First-principles data

crystal & space group & system & experiment & theory & volume [Å³ per atom] \\
\hline
orthorhombic WMo & Imma, #74 & initialized in the C2/m phase & - & DFT (PBEsol) & 15.5 \\
orthorhombic Zr$_{3}$HfO$_{8}$ & Pmm2, #25 & - & - & DFT (r2SCAN) & 11.2 \\
monoclinic BaS$_{2}$ (barium disulfide) & C2/c, #15 & - & volume = 29.04 Å³/atom (diffraction) & DFT (PBE) & 30.2 \\
hexagonal WMoO$_{4}$ & P$\bar{6}$m2, #187 & uniaxial strain ε = -1% along [1$\bar{1}$00] & - & PET-MAD-S 1.6+D3(BJ) (machine-learned potential) & 11.5 \\
trigonal VSnS$_{4}$ & P3m1, #156 & (0001) biaxial strain, ε = -0.75% & - & MACE-MPA-0+D3(BJ) (machine-learned potential) & 19.4 \\
orthorhombic W$_{3}$MoS$_{8}$ & Imm2, #44 & (010) biaxial strain, ε = -1.6% & - & PBE+D3(BJ) & 16.9 \\
orthorhombic GeSi$_{3}$O$_{8}$ & Immm, #71 & (001) biaxial strain, ε = +1.5% & - & DFT (PBEsol) & 8.5 \\
Ga3AlP4 & P3m1 & - & - & DFT (PBEsol) & 20.2 \\
AgIn & C2/m & - & - & DFT (PBEsol) & 20.2 \\
AgCu2Ga & F-43m & - & - & DFT (PBE) & 14.4 \\
trigonal TaSi$_{2}$C$_{3}$ & P3m1, #156 & uniaxial strain ε = +3% along [0001] & - & PET-OMAD-S (machine-learned potential) & 11.8 \\
orthorhombic Al$_{4}$PAs$_{3}$ & Pmm2, #25 & (001) biaxial strain, ε = -0.8% & - & PBEsol+D3(BJ) & 21.5 \\